1. Ti₂TaC₂Si (P-6m2): DFT-LDA volume 12 Å³/atom
2. SnGa₃Ni₁₂ (P4/mmm): DFT (PBE) formation energy -0.3 eV/atom
3. Heusler Ru₂AlTi (Fm-3m): PET-OMAD-S (machine-learned potential) shear modulus (Hill average) 96.40 GPa, Young's modulus (Hill average) 249.7 GPa, elastic constant C11 336.4 GPa, elastic constant C12 136.3 GPa, elastic constant C44 94.04 GPa, Poisson's ratio (Hill average) 0.295
4. FeOF (Pmn2₁), -3.6% biaxial strain in the (001) plane, other dimensions held: DFT-LDA largest spin moment on one atom 3.676 μB [lab value: unstrained FeOF (P42/mnm): ordered moment = 4.8 μB (for Fe, 4.2 K)]
5. 2H-AuAlO2 (P63/mmc), +1% biaxial strain in the (0001) plane, other dimensions held: SevenNet-0 (machine-learned potential) energy relative to the unstrained cell 2.489 meV/atom, mean in-plane stress, positive in tension 3.408 GPa
6. ordered Cd₀.₅Hg₀.₅Se₀.₅Te₀.₅ (P3m1): DFT (PBEsol) (remark: without LO-TO splitting) highest zone-center phonon 174 cm-1
7. WO3 (P4/nmm), -4.5% biaxial strain in the (110) plane, other dimensions held: HSE06@PBE calculated smallest direct gap 2.258 eV [lab value: unstrained WO3 (P21/c): smallest direct gap = 3.5 eV (direct optical gap, photoelectrochemical)]
8. CdTi₂ (I4/mmm): r2SCAN meta-GGA density of states within about 0.2 eV of the Fermi level 0.569 states/eV per atom
9. MgPbO2 (P4mm): DFT-LDA electron effective mass 0.55 m_e
10. CdCl2-type NiCl2 (R-3m), -1.5% biaxial strain in the (0001) plane: MACE-MPA-0+D3(BJ) (machine-learned potential) energy relative to the unstrained cell 4.138 meV/atom, mean in-plane stress, positive in tension -2.205 GPa
11. rhombohedral GeSe (R3m): DFT (PBEsol) lowest optical phonon at the zone centre (negative if imaginary) 76.43 cm⁻¹
12. ordered W₀.₅Mo₀.₅S₂, two-dimensional crystal: MS2 calculated band gap 1.7 eV
13. NbCl₂Br₂ (Cm), at 1.5 GPa: PBE+D3(BJ) calculated smallest direct gap 0.858 eV
14. MoW₂ZrN₄ (P2/m), +1.6% uniaxial strain along [100], other dimensions held: DFT (PBEsol) (remark: doubtful: the k-mesh, or the interpolation on it, may be too coarse) density of states within about 0.2 eV of the Fermi level 0.423 states/eV per atom
15. cubic BaTiO3 (Pm-3m): DFT (PBE) electron effective mass 0.59 m_e [lab value: BaTiO3 (P4mm): electron mass = 6.5 m_e]
16. ordered InTe₀.₂₅Se₀.₅S₀.₂₅ (R3m): r2SCAN meta-GGA electron effective mass 0.10 m_e
17. InAuTe₂ (P-6m2), at 0.5 GPa: PBE+D4 volume 34 Å³/atom
18. NiCaSi₂O₆ clinopyroxene, +2% uniaxial strain along [001]: HSE06 hybrid DFT calculated band gap 5.7 eV
19. AuSbSn₂O₆ (Pmm2): WC calculated smallest direct gap 0.736 eV
20. Ir₃La (R-3m): DFT (PBE) (remark: doubtful: the average over energy may be far from the value at the Fermi level itself, and can even change the other way) density of states within about 0.4 eV of the Fermi level 0.866 states/eV per atom
21. PbSrRb₂Br₆ (P2₁/c): DFT (PBE) shortest distance from Rb to its first shell of neighbours 3.481 Å, longest distance from Rb to its first shell of neighbours 4.201 Å
22. Cu₃VTi₂ (P3m1), at 2 GPa: AM05 volume 13 Å³/atom
23. PtCoMn (I4mm), +1% biaxial strain in the (100) plane: DFT (PBEsol) density of states within about 0.4 eV of the Fermi level 1.184 states/eV per atom, largest spin moment on one atom 2.872 μB, energy relative to the unstrained cell -0.184 meV/atom, mean in-plane stress, positive in tension 0.124 GPa
24. Fe2Pt3PdNi2 (Pmm2), on the lattice of Fe2Co3PdNi2: DFT (PBE) mean distance to the nearest neighbour 2.490 Å, mean distance from the Pt site to its 12 nearest neighbours 2.564 Å
25. In₃NP₂ (Pm): PET-OMat-S (machine-learned potential) formation energy 0.0 eV/atom
26. ordered Cd₀.₇₅Zn₀.₂₅S (P-43m): DFT-LDA shear modulus (Hill average) 21.10 GPa, Young's modulus (Hill average) 57.73 GPa, elastic constant C11 89.26 GPa, elastic constant C12 64.59 GPa, elastic constant C44 30.24 GPa
27. Mg2ZnO3 (P-6m2), +0.5% biaxial strain in the (0001) plane: PET-OMAD-S (machine-learned potential) volume 11 Å³/atom
28. Ge₃Sb₂Se₃Te₃ (C2/m), +0.8% biaxial strain in the (001) plane: DFT (PBEsol) density of states within about 0.4 eV of the Fermi level 0.273 states/eV per atom, energy relative to the unstrained cell 1.071 meV/atom, mean in-plane stress, positive in tension 0.848 GPa
29. wurtzite MgO: PW91 volume 12 Å³/atom [lab value: MgO (Fm-3m): volume = 9.33 Å³/atom (298 K, diffraction)]
30. Mg3Zn5O8 (Pm), Pm order with 54% unlike pairs: SevenNet-l3i5 (machine-learned potential) energy relative to the Pm order with 46% unlike pairs 0.682 meV/atom
31. ScBP2 (P-3m1): MACE-MPA-0 (machine-learned potential) volume 15 Å³/atom
32. ZrSi₅C₅Sn (P3): DFT (PBE) volume 13 Å³/atom